First-principles data

DFT (PBE) gives tetragonal BaCu₂B₂O₆ (I4/mcm, no. 140) (remark: not the ground state) a volume of 14.3 Å³ per atom.

r2SCAN+D3(BJ) gives trigonal InAlSbAs (P3m1, no. 156) a volume of 28.5 Å³ per atom.

PET-MAD-S 1.6 (machine-learned potential) predicts that MgPdPt2N3F3 (Pm) has a volume of 13.1 Å³ per atom.

SevenNet-0 (machine-learned potential) gives NaScF4 (R-3m) a volume of 12.7 Å³ per atom. As measured, NaScF4 (P31) has a volume of 12.50 Å³/atom (293 K, diffraction).

PET-OMAD-S (machine-learned potential) gives La3In4Ga (I4/mcm) a volume of 27.4 Å³ per atom.

LAK gives rhombohedral CsPt₂Se₃ (R-3m, no. 166) a volume of 29.8 Å³ per atom.

PBE+D3(BJ) gives 1T-VTe2 (P-3m1) a volume of 23.3 Å³ per atom. As measured, VTe2 (C2/m) has a volume of 24.47 Å³/atom (diffraction).

vdW-DF-C09 gives orthorhombic SrCaGe (Pnma, no. 62) a volume of 29.7 Å³ per atom. In the lab, SrCaGe (Pnma) shows a volume of 30.77 Å³/atom (diffraction).

PET-MAD-S 1.6 (machine-learned potential) predicts that trigonal Nb₆CN₂ (P312, no. 149) has a volume of 13.7 Å³ per atom.

PBE+D3(BJ) gives monoclinic chromium(II) bromide (C2/m, no. 12) (remark: not the ground state) a volume of 26.1 Å³ per atom.

DFT (PBEsol) predicts that cubic La₃Mg (Pm-3m, no. 221) has a volume of 31.8 Å³ per atom.

AM05 predicts that orthorhombic HfZrSn₂O₈ (Pmm2, no. 25) has a volume of 20.5 Å³ per atom.

DFT (r2SCAN) gives cubic Ca₂ZrTiO₆ (Fm-3m, no. 225) a volume of 12.7 Å³ per atom.

DFT (PBEsol) predicts that monoclinic ScBr₂Cl (Pm, no. 6) has a volume of 31.1 Å³ per atom.

DFT (PBEsol) predicts that monoclinic IrRh₂Al₃ (C2/m, no. 12) has a volume of 13.2 Å³ per atom.

MACE-MPA-0 (machine-learned potential) predicts that triclinic Sn₃ZnO₄ (P-1, no. 2) (remark: doubtful: it relaxed to a cell whose proportions differ from the given one's by over 8%) has a volume of 19.9 Å³ per atom.

PBE+D3(BJ) gives BiTeI (P3m1) a volume of 37.2 Å³ per atom.

MACE-MPA-0 (machine-learned potential) gives Tl4Br3Cl (Pm-3m) a volume of 37.9 Å³ per atom.

DFT (PBE) predicts that hexagonal AgCuAl₂O₄ (P-6m2, no. 187) has a volume of 10.9 Å³ per atom.

DFT (PBEsol) predicts that AlB2-type yttrium diboride has a volume of 11.8 Å³ per atom. Experiment gives it a volume of 12.12 Å³/atom (diffraction).

MACE-MPA-0 (machine-learned potential) predicts that silver subfluoride (Ag2F) (P-3m1) has a volume of 15.4 Å³ per atom. Measurements on it find a volume of 14.56 Å³/atom (diffraction).

DFT (PBE) predicts that tetragonal lead hafnate (P4mm, no. 99) has a volume of 14.5 Å³ per atom. In the lab, PbHfO3 (Pbam) shows a volume of 14.10 Å³/atom (100 K, diffraction).

PET-OMat-S (machine-learned potential) predicts that MoN (P63/mmc) has a volume of 10.1 Å³ per atom. In the lab, MoN (P63mc) shows a volume of 10.01 Å³/atom (diffraction).

DFT (PBE) predicts that rhombohedral SnGe (R-3m, no. 166) has a volume of 30.2 Å³ per atom.

DFT (PBEsol) predicts that monoclinic GaPN₂O (Cm, no. 8) has a volume of 11.8 Å³ per atom.

DFT (PBEsol) predicts that monoclinic NiAl₅ (P2/m, no. 10) has a volume of 14.6 Å³ per atom.

PET-OMat-S (machine-learned potential) gives monoclinic Hf₃ZrNb₂C₃N₃ (Pm, no. 6) a volume of 11.9 Å³ per atom.

PET-MAD-S 1.6+D3(BJ) (machine-learned potential) gives monoclinic In₄GaAs₅ (Cm, no. 8) a volume of 26.9 Å³ per atom.

DFT (r2SCAN) predicts that triclinic Cd₈Zn₄SeS₇Te₄ (P1, no. 1) has a volume of 26.6 Å³ per atom.

PET-MAD-S 1.6+D3(BJ) (machine-learned potential) predicts that CsRbTiF6 (P3m1) has a volume of 16.9 Å³ per atom.

MACE-MPA-0 (machine-learned potential) gives HfTi3O8 (P3m1) a volume of 26.3 Å³ per atom.

r2SCAN+D3(BJ)-ATM gives tetragonal tin disulfide (P4₂/nmc, no. 137) a volume of 26.1 Å³ per atom.